* molybdenum diarsenide (C2/m), -1% biaxial strain in the (010) plane: PET-MAD-S 1.6 (machine-learned potential) volume per atom 17.0 Å3/atom [experimental value: unstrained MoAs2 (C2): volume = 16.77 Å³/atom (diffraction)]